Calculated properties

According to LDA, sulvanite Cu3NbS4 (space group P-43m) has a ΔHf of -0.7 eV per atom.
According to PBEsol+D3(BJ), ordered Mg0.5Zn0.5Cu3 (space group P4/mmm) ((110) plane strained biaxially by +1.6%) has a DOS within ~0.2 eV of EF of 0.294 states/eV per atom.
According to SevenNet-0 (machine-learned potential), lithium tantalate (LiTaO3) (space group Cmcm) has a relative energy E_rel (reference: R3c structure) of 146.0 meV per atom.
According to LDA, InAlO3 (space group R32) has a calculated bandgap of 2.2 eV.
At the PBE+U level, GeTi3O8 (space group Pmmm) (on the lattice of GeSn3O8) shows a calculated bandgap of 0.9 eV.
According to rigid-ion Morse (force field), FeScO3 (space group R32) (remark: not the ground state) has an elastic stiffness constant C44 of 114.6 GPa.
According to PBE, Mn2OS (space group P21/m) has a highest spin moment of any atom of 4.117 Bohr magnetons.
At the SevenNet-0 (machine-learned potential) level, TaNb4N5 (space group R-3m) shows a volume of 11 Å^3/atom.
According to PBE, FeCoSn2 (space group P6/mmm) ((0001) plane strained biaxially by +1.2%) has a DOS within ~0.4 eV of EF of 0.856 states/eV per atom, a spin polarization near EF of -11.25 %, a highest spin moment of any atom of 2.033 Bohr magnetons, a total energy per atom referenced to zero strain of 3.965 meV per atom and a half-trace of the in-plane stress tensor (compression negative) of 2.978 GPa.
At the PBE level, ordered TiSi0.5Ge0.5 (space group Pmmm) ((001) plane strained biaxially by +3%) shows a volume of 16 Å^3/atom.
According to PBE, GST124 (GeSb2Te4) (space group R3m) (remark: doubtful: it includes the strain energy of another functional's geometry) has a relative energy E_rel (reference: R-3m structure) of -111.3 meV per atom.
According to LDA, tetragonal zirconium oxysulfide has a calculated bandgap of 0.5 eV.
At the LDA level, WN (space group Fm-3m) shows a DOS within ~0.2 eV of EF of 0.607 states/eV per atom and a total energy with respect to the WC structure type of 389.0 meV per atom.
At the PET-OMat-S (machine-learned potential) level, FeCrO3 (space group R32) shows a volume of 10 Å^3/atom.
At the PBE level, ordered ZnS0.5Se0.5 (space group P-4m2) ((001) plane strained biaxially by +2%) shows a total energy per atom referenced to zero strain of 3.957 meV per atom and a half-trace of the in-plane stress tensor (compression negative) of 1.524 GPa.
At the PBEsol level, face-centered cubic platinum shows an elastic stiffness constant C44 of 80.51 GPa. Measurements on it find a C44 of 76.5 GPa (single crystal, 300 K).
According to LDA (VWN), Pb3S2Te (space group I4/mmm) has a calculated bandgap of 0.0 eV.
According to PBEsol, MgZn3O4 (space group Amm2) has a calculated lowest direct bandgap of 1.106 eV. In experiments on MgZn3O4 (alloy, P63mc), the band gap is 3.83 eV (film, optical absorption).
According to rSCAN, TaNbO5 (space group Pmc21) (remark: doubtful: it includes the strain energy of another functional's geometry) has a ΔHf of -2.9 eV per atom.
At the CHGNet 0.3.0 (machine-learned potential) level, fluorite-type cobalt disilicide (space group Fm-3m) (under uniaxial strain of +2.4% in the [111] direction, other dimensions fixed) (remark: without LO-TO splitting) shows a highest Γ-point phonon frequency of 247 cm-1.
According to PET-OMat-S (machine-learned potential), CaMoSe2Cl (space group I-4m2) has a Hill shear modulus of 9.62 GPa, a Young's modulus (Voigt–Reuss–Hill average) of 26.74 GPa, an elastic stiffness constant C11 of 43.54 GPa, an elastic stiffness constant C12 of 30.14 GPa, an elastic stiffness constant C13 of 37.44 GPa and an elastic stiffness constant C33 of 99.92 GPa.
According to rev-vdW-DF2, SnCdO2 (space group Cm) (-1.5% biaxial strain in (010), no Poisson relaxation) has a total energy per atom referenced to zero strain of 3.392 meV per atom and a half-trace of the in-plane stress tensor (compression negative) of -2.217 GPa.
At the PBE level, ordered AgAl0.5Ga0.5Se2 (space group Aem2) shows a density ρ of 5.059 g/cm^3, a mean nearest-neighbour (NN) spacing of 2.458 Å, a unit-cell edge length a of 8.479 Å, a lattice constant b of 8.375 Å and a cell parameter along the c axis of 11.62 Å.
According to PBEsol, Ti2NbVSi8 (space group C222) has a maximum first-shell bond length around titanium of 2.778 Å.